Compound, Symmetry, System, measured, Method, Remark, Result
HfSe3, P21/m, -0.75% uniaxial strain along [010], "unstrained HfSe3 (ZrSe3 type, P21/m): optical gap = 1.02 eV (diffuse reflectance spectroscopy)", r2SCAN+D3(BJ), -, calculated bandgap energy 0.46 eV
Ti-W-Mn compound TiWMn, "I4mm, tetragonal", -, -, SCAN, -, calculated bandgap energy 0.00 eV
Mo-Cu-Rh-Al compound Mo10CuRhAl4, "I-42m, tetragonal", -, -, r2SCAN, -, cell parameter a 6.907 Å; c-axis length 10.05 Å; ρ 8.545 g/cc; mean nearest-neighbour distance 2.512 Å
SbSe2, "C2/m, monoclinic", with the lattice vectors of AsSe2, -, rev-vdW-DF2, doubtful: it relaxed to a cell whose proportions differ from the given one's by over 8%, calculated bandgap energy 0.23 eV
Zr4AlN5 (zirconium aluminum nitride), "R-3m, rhombohedral", with the lattice vectors of Zr4CrN5, -, SOGGA, -, D(E) averaged from about 0.2 eV below to about 0.2 eV above E_F 0.232 states/eV per atom
In4S2Se3Te, "Pm, monoclinic", under 3 GPa pressure, -, r2SCAN+D3(BJ), -, median optical excitation energy 4.378 eV
Lu2Pt3PdGa2, P3m1, -, -, MACE-MPA-0 (machine-learned potential), -, atomic volume 18.4 Å³/atom
Cu7S5SeTe, R3m, at 3 GPa, -, PBEsol, -, D(E) averaged from about 0.4 eV below to about 0.4 eV above E_F 0.698 states/eV per atom
Mn-Fe-Co-Pt compound MnFe4Co2Pt, "I4/mmm, tetragonal", -, -, rVV10, -, atomic volume 12.6 Å³/atom
C10H8As3O6Ta, "C2, monoclinic", -, -, DSH, -, calculated minimum direct energy gap 3.769 eV
CdZn3Se3Te, "R3m, rhombohedral", -, -, Stillinger-Weber (force field), -, atomic volume 25.3 Å³/atom
WS2, -, "sheet, -0.5% biaxial strain in its plane", -, r2SCAN, -, mean nearest-neighbour distance 2.407 Å; z_max − z_min of the atomic positions 3.130 Å; minimum first-shell distance around S 2.407 Å; distance from S to its farthest first-shell neighbor 2.407 Å
Rb2Cd2AsBi, "P4mm, tetragonal", -, -, HSE06, -, calculated minimum direct energy gap 0.387 eV
NaCuMnSe2 (sodium copper manganese selenide), "Cm, monoclinic", -1.6% (001) biaxial strain, -, r2SCAN, -, atomic volume 20.3 Å³/atom
ZrSiO4, "Cmmm, orthorhombic", -, "ZrSiO4 (body-centred tetragonal, I41/amd): band gap = 6.5 eV (approximate experimental value)", HSE06, -, calculated bandgap energy 3.03 eV
Cu2FeSiS4, "Pmn2_1, orthorhombic", parallel magnetic moments, -, TM, -, magnetic moment 0.50 Bohr magnetons per atom
HfSn4S8Se2, "C2/m, monoclinic", +1.5% (001) biaxial strain, -, rev-vdW-DF2, -, atomic volume 24.0 Å³/atom
Pd5Li, Cmmm, -, -, PBEsol, -, D(E) averaged from about 0.2 eV below to about 0.2 eV above E_F 1.134 states/eV per atom
boron subarsenide (B6As), -, -, "B6As (R-3m): smallest direct gap = 3.46 eV (film, room-temperature spectroscopic ellipsometry)", optB88-vdW, -, calculated minimum direct energy gap 2.711 eV
CoB (cobalt boride), "P-6m2, hexagonal", -, CoB (Pnma): volume = 7.86 Å³/atom (diffraction), r2SCAN, -, atomic volume 8.2 Å³/atom
W3Au, Pm-3n, -1.6% uniaxial strain along [111], -, r2SCAN, -, cell parameter a 5.041 Å; ρ 19.41 g/cc; mean nearest-neighbour distance 2.595 Å; minimum first-shell distance around Au 2.818 Å; distance from Au to its farthest first-shell neighbor 2.818 Å; average strain perpendicular to the loading direction 0.747 %
KAu2AsO4, "I222, orthorhombic", -, -, HSE12s, -, calculated bandgap energy 1.44 eV
Ni3AuC (nickel gold carbide), "Pm-3m, cubic", with the lattice vectors of Ni3AuO, -, HSE06, -, calculated bandgap energy 0.00 eV
TiNbNi2Zn2, P-3m1, -, -, SevenNet-l3i5 (machine-learned potential), -, shear modulus (VRH average) 44.43 GPa; Young's modulus (Voigt–Reuss–Hill average) 122.0 GPa; C11 229.3 GPa; C12 140.1 GPa; C13 111.8 GPa; C33 247.5 GPa
Mg2Hg2S3Te, "R3m, rhombohedral", -, -, MACE-MPA-0+D3(BJ) (machine-learned potential), -, C44 9.47 GPa; ν_VRH 0.377; longitudinal sound speed in the polycrystalline material 3.514 km/s; transverse wave speed c_T in a polycrystalline solid 1.564 km/s; Debye temperature derived from elastic moduli 175.4 K
MgTiBr6 (magnesium titanium bromide), "R-3, rhombohedral", -, -, SevenNet-l3i5 (machine-learned potential), -, atomic volume 28.7 Å³/atom
FeCr2SnO6 (iron chromium tin oxide), "R3, rhombohedral", -, -, SevenNet-0 (machine-learned potential), -, shear modulus (VRH average) 54.70 GPa; Young's modulus (Voigt–Reuss–Hill average) 148.4 GPa; C11 263.9 GPa; C12 156.5 GPa; C13 130.1 GPa; C33 211.2 GPa
Al4CO4, "Cmc2_1, orthorhombic", -, -, HSE06@PBE, -, calculated minimum direct energy gap 5.292 eV
ZrIr3Ge2Si2, "Pm, monoclinic", -, -, r2SCAN, -, atomic volume 16.9 Å³/atom
YSe (yttrium selenide), "F-43m, cubic", -, "YSe (Fm-3m): bulk modulus = 82 GPa (powder, high-pressure energy-dispersive XRD)", PBEsol, -, B_0 56 GPa
ScMnNS, "P4/mmm, tetragonal", -, -, HSE06, -, magnetic moment 1.21 Bohr magnetons per atom
Fe2NiPtGe8 (iron nickel platinum germanide), "Immm, orthorhombic", -, -, PBEsol, -, D(E) averaged from about 0.4 eV below to about 0.4 eV above E_F 0.385 states/eV per atom; spin polarisation of the electronic states near the Fermi level 0.12 %; maximum local spin moment 0.882 Bohr magnetons